- Ag1 Cl1 S1 Sr1 in No. 129: r²SCAN D_calc 4.733 g/cm3, average nearest-neighbour interatomic distance 2.798 Å, a-axis lattice constant 4.442 Å, lattice parameter c 9.355 Å, average of the 4 shortest interatomic distances from the Cl site 2.896 Å
- Al1 H1 O2 in No. 31: GGA-PBEsol D_calc 3.562 g/cm3, average nearest-neighbour interatomic distance 1.361 Å, a-axis lattice constant 2.841 Å, cell parameter along the b axis 4.186 Å, lattice parameter c 4.703 Å, average of the 6 shortest interatomic distances from the Al site 1.923 Å [observed: density 3.533 g/cm³ (δ), a = 2.83 Å (single crystal, 295 K, single-crystal X-ray diffraction, on the paper's own axes)]
- TlNaCl2 in P4/mmm: GGA-PBEsol D_calc 5.226 g/cm3, average nearest-neighbour interatomic distance 3.088 Å, a-axis lattice constant 3.584 Å, lattice parameter c 7.377 Å, average of the 14 shortest interatomic distances from the Cl site 3.344 Å
- Ga1 In1 Sb2 in No. 59: GGA-PBEsol D_calc 5.981 g/cm3, average nearest-neighbour interatomic distance 2.752 Å, a-axis lattice constant 4.306 Å, cell parameter along the b axis 5.817 Å, lattice parameter c 9.490 Å, average of the 3 shortest interatomic distances from the Sb site 2.811 Å
- Ge1 Mg2 O6 Si1 in No. 146: GGA-PBE D_calc 4.266 g/cm3, average nearest-neighbour interatomic distance 1.867 Å, a-axis lattice constant 4.901 Å, lattice parameter c 13.77 Å, average of the 3 shortest interatomic distances from the Mg site 2.026 Å
- Mg1 Sb2 Si1 in No. 33: GGA-PBEsol D_calc 4.084 g/cm3, average nearest-neighbour interatomic distance 2.629 Å, a-axis lattice constant 7.470 Å, cell parameter along the b axis 8.958 Å, lattice parameter c 7.192 Å, average of the 4 shortest interatomic distances from the Sb site 2.700 Å
- Mo2 O8 Ta1 Ti1 in No. 25: r²SCAN+rVV10 D_calc 6.613 g/cm3, average nearest-neighbour interatomic distance 2.017 Å, a-axis lattice constant 2.851 Å, cell parameter along the b axis 9.667 Å, lattice parameter c 4.999 Å, average of the 3 shortest interatomic distances from the O site 2.028 Å
- B1 carborundum: GGA-PBEsol D_calc 4.029 g/cm3, average nearest-neighbour interatomic distance 2.022 Å, a-axis lattice constant 4.043 Å, shortest interatomic distance involving Si 2.022 Å [observed: SiC (hexagonal, P63mc): density 3.17 g/cm³ (single crystal, specific gravity)]
- Li3Mg2Bi2 in C2/m: GGA-PBEsol D_calc 5.083 g/cm3, average nearest-neighbour interatomic distance 2.782 Å, a-axis lattice constant 13.14 Å, cell parameter along the b axis 4.292 Å, lattice parameter c 6.285 Å, cell angle beta (conventional cell) 116.1 degrees
- C4 Ta3 Zr1 in No. 166: GGA-PBE D_calc 12.18 g/cm3, average nearest-neighbour interatomic distance 2.253 Å, a-axis lattice constant 3.202 Å, lattice parameter c 31.43 Å, average of the 6 shortest interatomic distances from the Ta site 2.246 Å
- Al1 C1 Hf1 Nb1 in No. 164, P-3m1 order with 17% unlike pairs: GGA-PBE D_calc 8.268 g/cm3, average nearest-neighbour interatomic distance 2.401 Å, a-axis lattice constant 3.188 Å, lattice parameter c 28.33 Å
- Mg4 O1 Se3 in No. 160: GGA-PBE D_calc 3.162 g/cm3, average nearest-neighbour interatomic distance 2.363 Å, a-axis lattice constant 4.000 Å, lattice parameter c 39.80 Å, average of the 4 shortest interatomic distances from the O site 2.260 Å
- Cu1 Li2 Na1 O2 in No. 107: GGA-PBEsol D_calc 3.166 g/cm3, average nearest-neighbour interatomic distance 1.930 Å, a-axis lattice constant 3.616 Å, lattice parameter c 10.62 Å, average of the 13 shortest interatomic distances from the Na site 2.660 Å
- Al1 Mo3 Nb3 Rh1 in No. 25: DFT-LDA D_calc 9.295 g/cm3, average nearest-neighbour interatomic distance 2.559 Å, a-axis lattice constant 4.997 Å, cell parameter along the b axis 5.019 Å, lattice parameter c 4.961 Å, average of the 12 shortest interatomic distances from the Rh site 2.790 Å
- Ti4Ta4CN7 in Amm2: GGA-PBEsol D_calc 10.61 g/cm3, average nearest-neighbour interatomic distance 2.120 Å, a-axis lattice constant 4.287 Å, cell parameter along the b axis 8.652 Å, lattice parameter c 8.649 Å, average of the 6 shortest interatomic distances from the Ta site 2.165 Å
- Pb4 S1 Se2 Te1 in No. 6: rev-vdW-DF2 D_calc 7.835 g/cm3, average nearest-neighbour interatomic distance 2.972 Å, a-axis lattice constant 4.415 Å, cell parameter along the b axis 4.386 Å, lattice parameter c 12.55 Å, cell angle beta (conventional cell) 90.36 degrees
- Hf3 Nb1 O8 in No. 115: GGA-PBEsol D_calc 9.813 g/cm3, average nearest-neighbour interatomic distance 2.052 Å, a-axis lattice constant 3.548 Å, lattice parameter c 10.17 Å, average of the 4 shortest interatomic distances from the Nb site 2.038 Å
- Ge1 Ti1 in No. 194: GGA-PBE D_calc 4.617 g/cm3, average nearest-neighbour interatomic distance 2.531 Å, a-axis lattice constant 4.446 Å, lattice parameter c 5.063 Å, average of the 4 shortest interatomic distances from the Ti site 2.549 Å [observed: Ge1 Ti1 (orthorhombic, Pmm2): density 5.86 g/cm³]
- Ge1 Mn3 in No. 221: GGA-PBEsol D_calc 8.497 g/cm3, average nearest-neighbour interatomic distance 2.541 Å, a-axis lattice constant 3.593 Å, shortest interatomic distance involving Mn 2.541 Å
- C1 Cr1 N1 Ti1 in No. 123: DFT-LDA (remark: not the ground state) D_calc 5.934 g/cm3, average nearest-neighbour interatomic distance 2.029 Å, a-axis lattice constant 2.947 Å, lattice parameter c 4.057 Å, average of the 6 shortest interatomic distances from the Cr site 2.065 Å
- Ag2Ga2Se3Te in P3m1: PBE+D3(BJ) D_calc 6.123 g/cm3, average nearest-neighbour interatomic distance 2.543 Å, a-axis lattice constant 3.755 Å, lattice parameter c 15.99 Å, average of the 4 shortest interatomic distances from the Ag site 2.629 Å
- Al1 As3 Ga1 In1 in No. 156: GGA-PBEsol D_calc 4.921 g/cm3, average nearest-neighbour interatomic distance 2.478 Å, a-axis lattice constant 4.110 Å, lattice parameter c 10.06 Å, average of the 4 shortest interatomic distances from the As site 2.518 Å
- α-quartz germanium(IV) oxide in No. 154: GGA-PBEsol D_calc 4.251 g/cm3, average nearest-neighbour interatomic distance 1.752 Å, a-axis lattice constant 4.987 Å, lattice parameter c 5.691 Å, average of the 4 shortest interatomic distances from the Ge site 1.755 Å [observed: density 4.228 g/cm³ (hexagonal, α-quartz type), a = 4.987, c = 5.652 Å (α-quartz type, 299 K)]
- rocksalt indium monoarsenide in No. 225: GGA-PBEsol D_calc 6.968 g/cm3, average nearest-neighbour interatomic distance 2.828 Å, a-axis lattice constant 5.655 Å, average of the 6 shortest interatomic distances from the As site 2.828 Å [observed: InAs (F-43m): density 5.67 g/cm³]
- Co1 Cu2 Mn1 O4 in No. 119: GGA-PBEsol D_calc 6.761 g/cm3, average nearest-neighbour interatomic distance 1.978 Å, a-axis lattice constant 4.058 Å, lattice parameter c 9.096 Å, average of the 6 shortest interatomic distances from the Cu site 2.235 Å
- In1 N2 Sc1 in No. 12: GGA-PBEsol D_calc 6.542 g/cm3, average nearest-neighbour interatomic distance 2.238 Å, a-axis lattice constant 10.19 Å, cell parameter along the b axis 4.575 Å, lattice parameter c 9.154 Å, cell angle beta (conventional cell) 116.7 degrees
- Mn2CoFe in P4/mmm: r²SCAN (remark: doubtful) D_calc 7.866 g/cm3, average nearest-neighbour interatomic distance 2.481 Å, a-axis lattice constant 2.872 Å, lattice parameter c 5.749 Å, average of the 8 shortest interatomic distances from the Fe site 2.502 Å
- cubic lead(II) titanate in No. 221: GGA-PBE D_calc 8.061 g/cm3, average nearest-neighbour interatomic distance 2.148 Å, a-axis lattice constant 3.967 Å, average of the 12 shortest interatomic distances from the Pb site 2.805 Å [observed: a = 3.96 Å (cubic perovskite); PbTiO3 (P4mm): density 7.9 g/cm³ (single crystal)]
- Ni2 S1 Se1 in No. 187: GGA-PBEsol D_calc 6.887 g/cm3, average nearest-neighbour interatomic distance 2.391 Å, a-axis lattice constant 3.524 Å, lattice parameter c 5.122 Å, average of the 6 shortest interatomic distances from the Ni site 2.404 Å
- Au1 Ni2 in No. 139, spins alternating (100) planes: GGA-PBEsol D_calc 13.86 g/cm3, average nearest-neighbour interatomic distance 2.470 Å
- Al3 As1 P2 in No. 8: GGA-PBE D_calc 2.769 g/cm3, average nearest-neighbour interatomic distance 2.400 Å, a-axis lattice constant 6.839 Å, cell parameter along the b axis 11.85 Å, lattice parameter c 6.840 Å, cell angle beta (conventional cell) 109.5 degrees
- I1 Na3 S1 in No. 221: GGA-PBE D_calc 2.508 g/cm3, average nearest-neighbour interatomic distance 2.883 Å, a-axis lattice constant 5.324 Å, average of the 2 shortest interatomic distances from the Na site 2.662 Å